{"formula": "Mg14AgSb", "sg": "No. 187", "case": "-2% uniaxial strain along [0001]", "xc": "GGA-PBEsol", "volume per atom [A^3/atom]": 21.5}
{"formula": "MgCdCl4", "case": "free-standing 2D crystal", "xc": "r²SCAN", "ionization potential (IP) [eV]": 8.35}
{"formula": "Sr2HfZrO6", "sg": "Fm-3m", "case": "at 5 GPa", "xc": "LDA", "bulk modulus B0 [GPa]": 204}
{"formula": "Se", "sg": "No. 51", "case": "+3% biaxial strain in the (001) plane, other dimensions held", "xc": "PBE+D3(BJ)", "remark": "doubtful", "E_strain [meV/atom]": 19.91}
{"formula": "Li2CuSn", "sg": "F-43m", "xc": "GGA-PBEsol", "volume per atom [A^3/atom]": 15.0, "experiment": "volume = 15.49 Å³/atom (diffraction)"}
{"formula": "NiMo", "sg": "No. 187", "xc": "SevenNet-0 (machine-learned potential)", "remark": "doubtful: the cell is unstable against strain in DFT", "bulk modulus B0 [GPa]": 233}
{"formula": "Hf3Ti2NbN6", "sg": "No. 38", "xc": "PET-OMat-S (machine-learned potential)", "heat of formation [eV/atom]": -1.61}
{"formula": "CaHfTa2O8", "sg": "No. 3", "xc": "PET-OMAD-S (machine-learned potential)", "volume per atom [A^3/atom]": 12.2}